Computed values

DFT-PBEsol run on GaSc3O6 (R3), +2% biaxial strain in the (0001) plane finished: hole conductivity effective mass (directional harmonic mean) = 1.147 m_e, strain energy = 9.757 meV atom⁻¹, half-trace of the in-plane stress tensor (compression negative) = 7.268 GPa
DFT-PBEsol run on YScGa2N4 (R-3m) finished: hole conductivity effective mass (directional harmonic mean) = 0.667 m_e, Hill-averaged shear modulus GH = 73.42 GPa, Young's modulus (Voigt–Reuss–Hill average) = 196.4 GPa, elastic tensor component C11 = 364.7 GPa, elastic tensor component C12 = 143.3 GPa
PBE+D3(BJ) run on Bi3InS3Se3 (R3m) finished: atomic volume = 26.0 Å3/atom
DFT-PBE run on HfZr2TiO8 (I-42m), -2% biaxial strain parallel to (110) finished: calculated smallest direct gap = 3.537 eV
DFT-PBE run on SrF2 (Pnma), +3.6% shear strain between [001] and [010] finished: mean nearest-neighbour distance = 2.489 Å, shortest bond length from F to its first coordination sphere = 2.470 Å, maximum distance from F to its first-shell neighbors = 2.650 Å
PET-OMat-S (machine-learned potential) run on SrAuAs (P63/mmc), +3% biaxial strain parallel to (10-10) finished: lowest ω_opt(Γ) (< 0 if imaginary) = 40.76 1/cm
DFT-PBEsol run on TiOF (R-3m), -0.5% biaxial strain in the (0001) plane finished: net magnetization = 0.33 μ_B/atom
LAK run on TaN (P63/mmc) finished: atomic volume = 10.9 Å3/atom; vs experiment: volume = 9.89 Å³/atom (diffraction)
DFT-PBE run on BaMgTe2O7 (Ama2), +3% axial strain in the [100] direction finished: strain energy = 6.897 meV atom⁻¹, axial stress under uniaxial loading (tensile positive) = 5.100 GPa
SevenNet-0 (machine-learned potential) run on MnFe3Ni12 (P4/mmm), +1.6% biaxial strain in the (001) plane finished: strain energy = 3.009 meV atom⁻¹, half-trace of the in-plane stress tensor (compression negative) = 2.635 GPa
DFT (LDA) run on In3Ga2Al3N8 (Pm) finished: effective mass of electrons = 0.17 m_e
DFT (LDA) run on SnCdSeTe (Pm), in the unit cell of SnGeSeTe finished: N(E) within ~0.2 eV of EF = 0.125 states/eV per atom